First-principles data

rhombohedral HfSnCl$_{6}$ (R-3) by r2SCAN+rVV10 => volume per atom 26.7 Å³ per atom
cubic Na$_{2}$Pt (Pn-3m) by r2SCAN+rVV10 => total magnetic moment per atom 0.00 μB/atom
hexagonal ZnSc$_{4}$N$_{3}$ (P6$_{3}$/mmc) by r2SCAN => mean screening shift of the Sc 2p3/2 core level 0.71 eV
cubic LiNbIrGa (F-43m) by r2SCAN+rVV10 => density 10.54 g/cm³, ΔE vs. competing phases -94 meV per atom, E$_{coh}$ per atom 5.41 eV atom⁻¹
rhombohedral HfGeBr$_{3}$Cl$_{3}$ (R3) by r2SCAN => compression modulus 12 GPa
wadsleyite (Mg$_{2}$SiO$_{4}$) (Imma) by r2SCAN => density 3.47 g/cm³, ΔE vs. competing phases 38 meV per atom, E$_{coh}$ per atom 5.82 eV atom⁻¹; vs experiment: density 3.474 g/cm³ (wadsleyite (beta), anhydrous)
ZB GaAs, temperature: 300 by r2SCAN => maximum directional lattice thermal conductivity at 300 K from the Boltzmann transport equation with r2SCAN 44.26 W/m·K, direction-averaged phonon thermal conductivity of the isotopically pure crystal at 300 K from the Boltzmann transport equation with r2SCAN 45.29 W/m·K, four-phonon scattering fraction for heat-carrying modes at 300 K from the Boltzmann transport equation with r2SCAN 10.3 %, Λ at κ$_{cum}$/κ$_{L}$ = 0.5 (r2SCAN phonon BTE, 300 K) 180.2 nm, r2SCAN-BTE κ$_{l}$ ∥ a at 300 K 44.26 W/m·K, κ$_{ph}$(300 K) parallel to b from the Peierls–Boltzmann equation at the r²SCAN level 44.26 W/m·K; vs experiment: thermal conductivity 0.46 W/(cm K) (high resistivity)
ε-Ag$_{3}$Sn(010) slab by r2SCAN => work function 4.26 eV
rhombohedral Sc$_{3}$Zr$_{2}$N$_{4}$ (R-3m) by anisotropic Eliashberg theory in r2SCAN => r2SCAN superconducting critical temperature from the anisotropic Eliashberg equations with any spin–orbit coupling (SOC) correction applied 0.7 K
Sb4Te4SeS (R-3m) by r2SCAN+rVV10 => total magnetic moment per atom 0.00 μB/atom
orthorhombic ZnSnN$_{2}$ (Pna2$_{1}$), gap: G0W0, wavelength: 193, period: 100, width: 30, height: 150 by r2SCAN+rVV10 with the gap of G₀W₀@r2SCAN, with independent particles => index of refraction of the film at 193 nm 2.39, film extinction coefficient at 193 nm 1.03
Pr2RuZn4 (P4/nmm) by r2SCAN => enthalpy of formation -0.36 eV atom⁻¹
monoclinic B$_{4}$O$_{5}$N$_{3}$H$_{7}$ (P2$_{1}$) by DD-RSH-CAM => calculated band gap 8.88 eV
monoclinic NaTiOF$_{3}$ (P2$_{1}$/c) by r2SCANh => volume per atom 12.7 Å³ per atom
Ba3SrAlAsO8 (Pc), temperature: 300 by Boltzmann equation in PET-MAD, on a structure that the potential relaxed and DFT didn't => direction-averaged lattice thermal conductivity at 300 K from the phonon BTE with a machine-learning interatomic potential 0.97 W/m·K, maximum directional lattice thermal conductivity κ$_{lat}$ at T = 300 K (BTE with MLIP force constants) 1.14 W/m·K, lowest principal lattice thermal conductivity (LTC) at 300 K from a phonon BTE calculation with a machine learning potential (MLP) 0.79 W/m·K, ratio of maximum to minimum directional lattice thermal conductivity at 300 K from the Boltzmann transport equation with a machine learning interatomic potential 1.45, directionally averaged lattice thermal conductivity κ$_{L}$ of the isotopically pure crystal at 300 K from the phonon BTE with an ML potential 0.97 W/m·K, mode-averaged relative phonon linewidth ⟨Γ/ω⟩ (MLFF + BTE, 300 K) 4.37 %
tetragonal Fe$_{2}$NiH (I4mm) by PBEsol => phonon contribution to the resistivity at T = 300 K along the best-conducting axis 5.89 μΩ·cm, mean current spin polarization ⟨P⟩ (e-ph scattering only) 91 %, abs(mean current spin polarization), e–ph scattering only 91 %, maximum current spin polarization in any direction (electron–phonon scattering only) 96 %
rhombohedral ScNb$_{3}$O$_{6}$ (R-3c) by r2SCANh (remark: without LO-TO splitting) => highest phonon wavenumber at q = 0 (without LO–TO splitting) 725 cm-1
orthorhombic Mg$_{3}$As$_{2}$ (Fdd2) by r2SCAN+rVV10 => density 3.23 g/cm³, ΔE vs. competing phases 64 meV per atom, E$_{coh}$ per atom 3.03 eV atom⁻¹; vs experiment: Mg3As2 (D5_3, Ia-3): density 3.165 g/cm³
triclinic Ca$_{2}$SnSiO$_{4}$I$_{2}$ (P-1) by r2SCAN+rVV10 => volume per atom 21.5 Å³ per atom
rhombohedral MgSb$_{2}$Te$_{4}$ (R-3m), temperature: 300, bands: hse06, carriers: electrons, doping: 19 by perturbation theory (r2SCAN) => electronic relative permittivity ε$_{el}$ provided to AMSET 17.3
monoclinic Zn$_{5}$Ga$_{12}$O$_{2}$N$_{14}$ (Pm) by r2SCAN => total magnetic moment per atom 0.00 μB/atom
In2GaAl2O6N (P63mc), temperature: 300 by r2SCAN => c-axis κ$_{lat}$ at 300 K from first-principles Boltzmann transport (r²SCAN) 18.45 W/m·K
KHg2 (Imma) by r2SCAN => r2SCAN resistivity of a square wire of width 8 nm at 300 K 66.4 μΩ·cm
hexagonal KAcTe$_{2}$ (P6$_{3}$/mmc) by r2SCAN+rVV10 => total magnetic moment per atom 0.00 μB/atom
monoclinic Na$_{2}$BiInSe$_{4}$(011) slab (P2/c) by r2SCAN => surface energy γ 0.19 J m⁻²
BiVO4 (Pbcn) by r2SCAN+U => volume per atom 13.3 Å³ per atom; vs experiment: volume 13.46 Å³/atom (diffraction)
orthorhombic AgCuB$_{2}$Se$_{4}$ (P222$_{1}$) by r2SCAN => total magnetic moment per atom 0.00 μB/atom
rhombohedral CaPbFeNbO$_{6}$ (R3) by r2SCAN+U, an upper bound => E$_{nonpolar}$ − E$_{polar}$ 0.2 meV per atom, barrier height ΔE for switching the polarization from +P to −P 1.3 meV per atom
hexagonal Y$_{2}$BiGaO$_{5}$ (P-6m2) by r2SCAN => modulus of rigidity (G) 50 GPa, elastic modulus (E) 135 GPa
bixbyite-type Bi$_{2}$O$_{3}$ by r2SCAN => volume per atom 17.1 Å³ per atom; vs experiment: Bi2O3 (P-421c): volume 16.88 Å³/atom (diffraction)
tetragonal SiO$_{2}$ (I-42d) by r2SCAN => volume per atom 14.9 Å³ per atom; vs experiment: SiO2 (P3221): volume 12.55 Å³/atom (diffraction)
X1-Lu$_{2}$SiO$_{5}$ by Boltzmann equation in r2SCAN => relative coherence contribution to the lattice thermal conductivity at 300 K (BTE, r2SCAN) 10.42 %, ratio of maximum to minimum directional lattice thermal conductivity at 300 K from the Boltzmann transport equation with the r2SCAN functional 1.73, r2SCAN phonon thermal conductivity κ$_{ph}$ in the direction of poorest heat conduction at 300 K 2.70 W/m·K, mean relative phonon linewidth at 300 K (BTE, r2SCAN) 1.97 %, isotropic average of the lattice thermal conductivity tensor at 300 K (Boltzmann transport, r2SCAN meta-GGA) 3.78 W/m·K; vs experiment: Lu2SiO5 (monoclinic C, C2/c): thermal conductivity 5.3 W/(m K) (single crystal)